Simulation summary

PBE predicts that TiZr4HfN6 (space group Cm, monoclinic) ((100) plane strained biaxially by -1.2%) has a lattice parameter a of 12.26 Å, a cell length b of 3.116 Å, a length of lattice vector c of 7.608 Å, a ρ of 8.113 g cm⁻³, an average nearest-neighbor distance of 2.226 Å and a minimum distance from Zr to its nearest neighbors of 2.230 Å.
rev-vdW-DF2 gives Sn3Ge4Se4Te3 (space group R3m) (+2.4% biaxial strain in the (0001) plane, other dimensions held) a computed lowest direct bandgap of 0.328 eV.
PBE+D3(BJ) predicts that WMoS2Se2 (space group P3m1) (+1.5% biaxial strain in the (0001) plane) has a lattice parameter a of 3.262 Å, a length of lattice vector c of 12.34 Å, a ρ of 7.330 g cm⁻³, an average nearest-neighbor distance of 2.458 Å, a minimum distance from Se to its nearest neighbors of 2.534 Å and a longest Se–neighbour distance in the first coordination sphere of 2.541 Å.
AM05 gives AgLi (space group Pm-3m, cubic) (in the unit cell of MgAg) an average DOS within approximately ±0.2 eV of the Fermi level of 0.297 states/eV per atom and a c12 of 19.76 GPa.
GFN1-xTB (tight binding) gives Ge (space group P4_32_12, tetragonal) a compression modulus of 59 GPa. As measured, Ge (P43212) has a bulk modulus of 76 GPa (Ge-III, st12, pressure derivative fixed at 5, compression).
SevenNet-0+D3(BJ) (machine-learned potential) gives GaS (space group R-3m, rhombohedral) a V/N of 21.7 Å³ per atom. When GaS (P63/mmc) is measured, the volume is 21.57 Å³/atom (diffraction).
PET-OMAD-S (machine-learned potential) predicts that Zr3NbN4 (space group Cmmm, orthorhombic) has a V/N of 11.4 Å³ per atom.
PBE predicts that NiNbB2 (space group Pnma, orthorhombic) has a formation energy from the elements of -0.62 eV per atom.
r2SCAN gives Zr3Si (space group P42/n) a V/N of 20.7 Å³ per atom.
PBEsol gives Mn2SbAs (space group P-6m2, hexagonal) a net magnetic moment μ of 1.48 μB per atom.
PBE gives SrPb2Cl6 (space group I4/mmm, tetragonal) a hole eff. mass (directional harmonic avg.) of 2.583 m0.
PET-MAD-S 1.6 (machine-learned potential) gives InGa4As2Sb3 (space group R3m, rhombohedral) a compression modulus of 52 GPa.
vdW-DF2 predicts that ZrSiO4 (space group I4_1md, tetragonal) (remark: doubtful: it includes the strain energy of another functional's geometry) has a formation energy from the elements of -3.00 eV per atom. As measured, ZrSiO4 (phase not stated) has a formation enthalpy of -2036 kJ/mol (298 K).
MACE-MPA-0 (machine-learned potential) gives Pd3Co3Fe2 (space group Pmmm, orthorhombic) a formation energy from the elements of 0.00 eV per atom.
PBEsol predicts that Pd6GeSi2 (space group P-6, hexagonal) has a V/N of 14.2 Å³ per atom.
r2SCAN+D3(BJ) gives trigonal Te (space group P3121) a V/N of 33.8 Å³ per atom. Experimentally, Te (P3121) has a volume of 34.00 Å³/atom (diffraction).
PBE gives Ti4Hf3N7 (space group R-3m, rhombohedral) ((0001) plane strained biaxially by -0.8%) an average DOS within approximately ±0.4 eV of the Fermi level of 0.379 states/eV per atom, a strain-induced change in total energy of 2.144 meV atom⁻¹ and a ⟨σ∥⟩ (tension positive) of -3.981 GPa.
rev-vdW-DF2 gives CuCo (space group C2/m, monoclinic) a net magnetic moment μ of 0.76 μB per atom.
PBEsol predicts that RuCuAl (space group Fmmm) (+1.6% uniaxial strain along [001]) has a lattice parameter a of 4.621 Å, a cell length b of 7.597 Å, a length of lattice vector c of 9.105 Å, a ρ of 7.963 g cm⁻³, an average nearest-neighbor distance of 2.366 Å and a minimum distance from Ru to its nearest neighbors of 2.349 Å.
GW (G₀W₀@PBE) predicts that Pb2SSe (space group R-3m) (at 2 GPa) has a computed Eg of 0.68 eV. Measurements on PbS0.5Se0.5 (alloy, Fm-3m) at ambient pressure find a band gap of 0.33 eV (300 K).
PBEsol gives a sheet of Pt3HfSe8 (ε_biax = +0.8% in plane) a strain-induced change in total energy of 0.957 meV atom⁻¹ and an average in-plane stress (tensile positive) of 0.616 N/m.
PET-OMAD-S (machine-learned potential) gives GaTlSeTe (space group Fmmm, orthorhombic) (uniaxially strained by -1.6% along [100]) a V/N of 27.4 Å³ per atom.
PBE predicts that Co (space group Fm-3m) (remark: doubtful) has a ρ of 9.447 g cm⁻³, an average nearest-neighbor distance of 2.447 Å, a lattice parameter a of 3.460 Å and a Co-site bond length averaged over the 12 nearest neighbours of 2.447 Å. In experiments on it, the density is 8.7 g/cm³ (β, fcc (A1), 291 K) and a = 3.54 Å.
TASK predicts that ZnPbNCl (space group P3m1, trigonal) (+3% (0001) biaxial strain, out-of-plane dimension fixed) has a hole eff. mass (directional harmonic avg.) of 1.694 m0.